How well do first-principles methods describe KTe3O6F (R-3)?

### Volume
| source | value | notes |
|---|---|---|
| experiment | 16.26 Å³/atom | diffraction |
| r2SCAN | 16.59 Å³/atom | calculated |
| r²SCAN+rVV10 | 15.99 Å³/atom | calculated |

### Lattice constant a
| source | value | notes |
|---|---|---|
| experiment | 9.486 Å | diffraction |
| r2SCAN | 9.461 Å | calculated |

### Lattice constant c
| source | value | notes |
|---|---|---|
| experiment | 13.774 Å | diffraction |
| r2SCAN | 14.11 Å | calculated |